Calculated properties

When hexagonal potassium sodium selenide K$_{5}$NaSe$_{3}$ [No. 189] (at a pressure of 6 GPa) is calculated with HSE06@PBE, the computed min. direct gap is 1.977 eV.
When rhombohedral Mn$_{2}$P$_{2}$S$_{3}$Se$_{3}$ [No. 146] is calculated with rev-vdW-DF2, the largest atomic spin magnetic moment is 4.141 μ_B. When MnPS1.5Se1.5 (alloy, layered rhombohedral, MnPSe3 type, R-3) is measured, the ordered moment is 4.37 μB (for Mn, 15 K, neutron magnetic PDF).